DFT results

We ran rSCAN on rock-salt magnesium sulfide and found that its computed widest gap near the Fermi level is 3.392 eV and its computed gap between filled and empty levels is 3.392 eV.

We ran PET-OMat-S (machine-learned potential) on the Se_{As} defect (site 2 of 2) in ordered NbAs0.75P0.25 (C2, no. 5) (substitution level 1/12) and found that its substitution energy is -0.06 eV.

When the LaRu2P2(101) surface (I4/mmm, no. 139) (11.3 Å thin film) is calculated with PBEsol, the work function is 4.69 eV.

We ran RPBE on the (001) surface of rock-salt TiN (Fm-3m) (10.6 Å film) and found that its density of states within about 0.2 eV of the Fermi level is 0.433 states/eV per atom.

When a neutral Y interstitial in YLuTa2O8 (C2) (24-atom cell) is calculated with PBE, the largest shift of a host atom is 0.378 Å.

We ran r2SCAN on a neutral In-on-Al antisite in InGaAlAs3 (P3m1) (24-atom cell, from the pure elements) (remark: doubtful: it includes the strain energy of another functional's geometry) and found that its formation energy is 0.50 eV.

We ran r2SCAN on the N_{i} (q = 0) defect in silicon-III (32-atom supercell, elemental reference states) (remark: doubtful) and found that its formation energy is -0.01 eV.

When the Ag_{Cd} defect in MgCdSn2P4 (I-4, no. 82) (substitution level 1/4) is calculated with LDA (remark: doubtful: it includes the strain energy of another functional's geometry), the substitution energy is 1.12 eV.

When In0.2Ga0.8As (alloy, F-43m) is measured, the band gap is 1.13 eV (film, 300 K, direct, epitaxial single crystal on (100) GaAs, n = 1e17 to 1e18 cm-3, electroreflectance). When the ordered In0.2Ga0.8As(11-20) surface (R3m, no. 160) (8.1 Å thin film) is calculated with HSEsol, the computed band gap is 1.57 eV.

We ran r²SCAN+rVV10 on Hf2SSe2Te (Pm, no. 6) (remark: doubtful: the gap is so narrow that the bands may be crossed or inverted) and found that its computed band gap is 0.11 eV.

We ran PET-OMat-S (machine-learned potential) on a neutral N vacancy in Hf2CN (R-3m) (28-atom cell, from the pure elements) and found that its formation energy is 3.45 eV.

We ran r2SCAN on CdAsP (I212121, no. 24) and found that its computed band gap is 0.82 eV.

When Bi substituting for Ge (4-fold site) in Ge3Si3N8 (Imm2) (1 in 6) is calculated with mBJ (remark: doubtful), the net spin moment of the cell is 0.500 μB and the largest spin moment on one atom is 0.113 μB.

Experimentally, bulk ZrO2 (monoclinic, P21/c) has a smallest direct gap of 5.3 eV (electron energy loss spectroscopy). When the polar orthorhombic zirconia(100) surface (5.3 Å thin film) is calculated with HSE06@PBE, the computed smallest direct gap is 5.632 eV.

We ran PBEsol on the (11-20) surface of Pb2SnCd2S5 (R3m) (6.0 Å film) and found that its mean distance to the nearest neighbour is 2.559 Å, its distance between the film's outermost nuclei is 4.128 Å and its shortest distance between two atoms is 2.396 Å.

When the (110) surface of Heusler TiCo2Sn (Fm-3m) (6.4 Å film) is calculated with r2SCAN (remark: doubtful), the density of states within about 0.2 eV of the Fermi level is 0.590 states/eV per atom, the spin polarisation near the Fermi level is -13.75 % and the largest spin moment on one atom is 1.196 μB.

When In2GaAlAs4 (Cm, no. 8) is calculated with LAK, the computed smallest direct gap is 0.897 eV.

We ran PET-OMat-S (machine-learned potential) on the CoAl3(11-20) surface (R-3m, no. 166) (8.4 Å thin film) and found that its surface energy is 1.35 J/m2.

We ran PET-MAD-S 1.6 (machine-learned potential) on the (11-20) surface of Sc2GaAlN4 (P3m1) (5.0 Å film) and found that its surface energy is 1.73 J/m2.

In the lab, CuRhO2 (R-3m) shows a volume of 11.71 Å³/atom (diffraction). When delafossite CuRhO2 (R-3m, no. 166) is calculated with PET-OMAD-S (machine-learned potential), the volume is 11.5 Å³/atom.

We ran PBE on the TaMoCN(11-20) surface (P3m1, no. 156) (7.3 Å thin film) and found that its density of states within about 0.2 eV of the Fermi level is 0.411 states/eV per atom.

When the Cd_{Li} defect in layered alpha-lithium aluminate (substitution level 1/16) is calculated with PBEsol (remark: doubtful: it includes the strain energy of another functional's geometry), the substitution energy is 6.53 eV.

We ran LDA on a sheet of P-gold(I) bromide (1 monolayer) and found that its ionization potential is 5.58 eV.

We ran HSE06@PBE on ordered Cs2Sb1.5P1.5 (Cm, no. 8) and found that its computed band gap is 0.97 eV.

We ran LDA on InGa2Al2As5 (R3m) and found that its volume is 23.3 Å³/atom.

We ran PBE on the (11-20) surface of SiGe (R-3m) (4.0 Å film, hydrogen-capped) and found that its electron affinity is 2.97 eV.

When the (100) surface of CsRbO2 (Imm2) (10.5 Å film) is calculated with r2SCAN, the mean distance to the nearest neighbour is 2.163 Å, the distance between the film's outermost nuclei is 8.699 Å and the shortest distance between two atoms is 1.500 Å.

We ran PBE+D3(BJ) on a sheet of TaSe2 (P63/mmc) (1 layer) and found that its cleavage energy is 0.60 J/m2.

We ran PBEsol on tetragonal strontium stannate (remark: doubtful) and found that its hole mass (harmonic mean over directions) is 1.910 m_e.

Measurements on ZnSe0.5Te0.5 (alloy, F-43m) find a band gap of 2.12 eV. When ordered ZnSe0.5Te0.5 (P3m1, no. 156) is calculated with HSE06, the computed smallest direct gap is 1.512 eV.

When Zr substituting for Nb (next to 3 C and 3 N) in TaNb2CN2 (P3m1) (1 in 8) is calculated with revTPSS, the density of states within about 0.4 eV of the Fermi level is 0.438 states/eV per atom.

We ran PBEsol on Li4Fe4PAs3 (Amm2, no. 38) and found that its density of states within about 0.4 eV of the Fermi level is 0.575 states/eV per atom.